We ran DFT (PBE) on Pb8SeTe7 (space group C2/m) (+0.8% uniaxial strain along [010]) and found that its theoretical minimum direct band gap is 0.768 eV.
We ran DFT (PBEsol) on sodium bismuth sulfide (NaBiS₂) (space group #141) and found that its mean atomic volume is 22.9 Å³ per atom.
We ran MACE-MPA-0 (machine-learned potential) on strontium ruthenium hafnium oxide (Sr₂RuHfO₆) (space group #87) and found that its mean atomic volume is 13.3 Å³ per atom.
When strontium hafnium tin sulfide (Sr₂HfSnS₆) (space group #123) (at 2.5 gigapascals) is calculated with DFT (PBEsol) (remark: doubtful), the density of electronic states g(E) within roughly 0.2 eV on either side of the Fermi level is 0.131 states/eV per atom.
We ran SevenNet-0 (machine-learned potential) on TiHfCN (space group #119) and found that its second-order elastic constant C44 is 105.4 GPa, its Poisson's ratio (Voigt–Reuss–Hill average) is 0.275, its polycrystalline longitudinal elastic wave velocity v_l is 6.953 km/s, its polycrystalline transverse sound velocity is 3.871 km/s and its Debye temperature Θ_D from the average sound velocity is 574.9 K. Measurements on TiHfCN (alloy, Fm-3m) find a Poisson's ratio of 0.21 (sound velocity).
We ran DFT (PBE) on titanium palladium aluminum arsenide (TiPdAlAs) (space group #31) (uniaxial ε_[010] = +1.6%, ε_⊥ = 0) and found that its mean NN distance is 2.558 angstrom, its min. As–1NN distance is 2.568 angstrom and its longest As bond length in the first coordination shell is 2.870 angstrom.
We ran PET-OMat-S (machine-learned potential) on the W-Nb compound WNb₆ (space group #69) and found that its lowest optical phonon frequency at Γ (imaginary shown as negative) is 29.63 cm⁻¹.
When rutile HfO2 (space group P42/mnm) is calculated with BLYP, the bulk modulus B_0 is 199 GPa. In experiments on HfO2 (PbCl2 type, Pnma), the bulk modulus is 340 GPa.